{"compound": "MgCd2Zn3Te6", "space_group": "No. 8", "system": "neutral missing Zn atom (v_Zn) (site 3 of 3), supercell size: 36 atoms", "method": "HSE06", "theoretical largest spacing between adjacent energy levels near the Fermi level [eV]": 1.920, "theoretical gap between the highest occupied and lowest unoccupied levels [eV]": 0.000}
{"compound": "zircon-type ScVO4", "space_group": "No. 141", "system": "Au substituting for Sc (Au_Sc), 1 of 6 replaced", "lab value": "undoped ScVO4 (I41/amd): optical gap 3.49 eV (77 K, lowest band of the luminescence excitation spectrum)", "method": "HSE06", "theoretical largest spacing between adjacent energy levels near the Fermi level [eV]": 2.460, "theoretical gap between the highest occupied and lowest unoccupied levels [eV]": 2.460}